CoCuAl₅ (space group Cm), +2.4% [010] uniaxial strain by r2SCAN → density of states within about 0.2 eV of the Fermi level 0.342 states/eV per atom, energy relative to the unstrained cell 5.391 meV/atom, uniaxial stress, positive in tension 4.934 GPa
Pd₃IrPt₂Ge₃ (space group Pm), under biaxial strain of -1.5% in the (010) plane by PBEsol → density of states within about 0.2 eV of the Fermi level 0.320 states/eV per atom, mean in-plane stress, positive in tension -2.901 GPa
SrRuO₃ (space group Imma), under biaxial strain of -0.75% in the (001) plane by PBE → density of states within about 0.2 eV of the Fermi level 0.390 states/eV per atom, spin polarisation near the Fermi level -50.29 %, largest spin moment on one atom 1.061 μB, energy relative to the unstrained cell 1.163 meV/atom, mean in-plane stress, positive in tension -2.045 GPa [experiment: SrRuO3 (Pnma): ordered moment 1.4 μB (for Ru, at a low temperature, by neutron diffraction, on a powder)]
RuAg (space group P4/mmm) by r2SCAN → density of states within about 0.2 eV of the Fermi level 1.296 states/eV per atom, mean Fermi velocity 3.861 10⁵ m/s
MnP-type PdGe (space group Pnma) by PBEsol → density of states within about 0.2 eV of the Fermi level 0.281 states/eV per atom
Ga3N2As (space group I-4m2), -4.5% biaxial strain in the (100) plane by SCAN → density of states within about 0.2 eV of the Fermi level 0.099 states/eV per atom
Pd₆Ge₂Si (space group P6̄), under biaxial strain of +1.5% in the (0001) plane by SCAN → density of states within about 0.2 eV of the Fermi level 0.204 states/eV per atom
PtCuAl₃ (space group P3m1), +2% (0001) biaxial strain, out-of-plane dimension fixed by PBE → density of states within about 0.2 eV of the Fermi level 0.194 states/eV per atom, energy relative to the unstrained cell 10.69 meV/atom, mean in-plane stress, positive in tension 5.232 GPa
CdHgAsCl (space group P3m1) by PBEsol+D3(BJ) → density of states within about 0.2 eV of the Fermi level 0.142 states/eV per atom
Pt6GaPb (space group P4/mmm), +1.5% biaxial strain in the (100) plane by PBE → density of states within about 0.2 eV of the Fermi level 0.540 states/eV per atom, energy relative to the unstrained cell 3.832 meV/atom, mean in-plane stress, positive in tension 2.318 GPa
Hf2TaTiSi4 (space group Pm) by r²SCAN+SOC → density of states within about 0.2 eV of the Fermi level 0.391 states/eV per atom
PtIr2Al6 (space group Pmmm), +0.5% biaxial strain in the (001) plane by r2SCAN → density of states within about 0.2 eV of the Fermi level 0.374 states/eV per atom
BaFeSn2O6 (space group P4/mmm) by PBEsol → density of states within about 0.2 eV of the Fermi level 0.375 states/eV per atom, spin polarisation near the Fermi level -99.29 %, largest spin moment on one atom 3.640 μB
TiSnSSe₃, two-dimensional (2D) nanosheet, uniaxial strain of +3% parallel to the shortest primitive vector by PBEsol → density of states within about 0.2 eV of the Fermi level 0.248 states/eV per atom, energy relative to the unstrained cell 5.608 meV/atom, uniaxial stress, positive in tension 1.468 N/m
NaPb (space group P4/mmm) by PBE → density of states within about 0.2 eV of the Fermi level 0.493 states/eV per atom, mean Fermi velocity 10.08 10⁵ m/s, shear modulus (Hill average) 11.60 GPa, Young's modulus (Hill average) 29.57 GPa, elastic constant C11 44.82 GPa, elastic constant C12 9.36 GPa
NaZn₂Ge₂ (space group I4/mmm), at 0.5 GPa by PBEsol → density of states within about 0.2 eV of the Fermi level 0.190 states/eV per atom
In₂CuSn (space group Fm3̄m) by PBE (remark: doubtful) → density of states within about 0.2 eV of the Fermi level 0.545 states/eV per atom, mean Fermi velocity 8.027 10⁵ m/s
ordered Ta₀.₅Nb₀.₅P (space group Pmm2) by PBEsol (remark: doubtful) → density of states within about 0.2 eV of the Fermi level 0.110 states/eV per atom
MoCu (space group P4/nmm) by r2SCAN → density of states within about 0.2 eV of the Fermi level 0.563 states/eV per atom, mean Fermi velocity 4.505 10⁵ m/s
Ba₂NbSnSe₆ (space group P4/mmm) by PBEsol (remark: doubtful) → density of states within about 0.2 eV of the Fermi level 0.276 states/eV per atom
PbSi₂CGe₂ (space group P3m1) by PBE → density of states within about 0.2 eV of the Fermi level 0.283 states/eV per atom
TaNbCN (space group R3m) by r2SCAN → density of states within about 0.2 eV of the Fermi level 0.266 states/eV per atom, mean Fermi velocity 8.185 10⁵ m/s
BiSbTe₃ (space group R3m), at 2 GPa by rev-vdW-DF2 (remark: doubtful: the k-mesh, or the interpolation on it, may be too coarse) → density of states within about 0.2 eV of the Fermi level 0.462 states/eV per atom
Heusler MnRu2Si (space group Fm-3m) by PBEsol (remark: not the ground state) → density of states within about 0.2 eV of the Fermi level 0.577 states/eV per atom, mean Fermi velocity 3.017 10⁵ m/s, spin polarisation near the Fermi level 94.50 %, largest spin moment on one atom 2.848 μB
Hf₂Ti₂C₃N (space group R3̄m), under biaxial strain of +2% in the (0001) plane by r2SCAN → density of states within about 0.2 eV of the Fermi level 0.140 states/eV per atom, energy relative to the unstrained cell 15.86 meV/atom, mean in-plane stress, positive in tension 11.20 GPa
CoCu (space group C2/m) by PBEsol → density of states within about 0.2 eV of the Fermi level 0.827 states/eV per atom, mean Fermi velocity 3.082 10⁵ m/s, spin polarisation near the Fermi level -59.36 %, largest spin moment on one atom 1.540 μB
ordered W₀.₅Mo₀.₅OS (space group P6̄m2), at 2 GPa by LDA → density of states within about 0.2 eV of the Fermi level 0.123 states/eV per atom
RuFe5Pt2 (space group Cmmm) by PBE → density of states within about 0.2 eV of the Fermi level 1.356 states/eV per atom, spin polarisation near the Fermi level -4.39 %, largest spin moment on one atom 2.708 μB
Ir₃Si (space group Pm3̄m), lattice fixed to that of Ni₃Si by PBE → density of states within about 0.2 eV of the Fermi level 0.693 states/eV per atom
CuZnNI (space group R3m) by PBE → density of states within about 0.2 eV of the Fermi level 0.856 states/eV per atom, mean Fermi velocity 2.666 10⁵ m/s
SrHfNi₄Si₄ (space group C2/m), under biaxial strain of +1.5% in the (010) plane by PBEsol → density of states within about 0.2 eV of the Fermi level 0.656 states/eV per atom, energy relative to the unstrained cell 4.983 meV/atom, mean in-plane stress, positive in tension 3.619 GPa
FeNi₅ (space group P3̄m1), at 8 GPa by PBEsol → density of states within about 0.2 eV of the Fermi level 1.340 states/eV per atom, spin polarisation near the Fermi level -73.58 %, largest spin moment on one atom 2.504 μB